DFT results

[HSE06] monoclinic O₉Ta₂Te₂ (P2₁/c): theoretical band gap E_g = 4.76 eV
[DD-RSH-CAM with spin-orbit coupling] monoclinic MoO₅Pb₂ (C2/m): theoretical band gap E_g = 4.58 eV; vs measured: band gap = 4.25 eV (single crystal, optical absorption edge)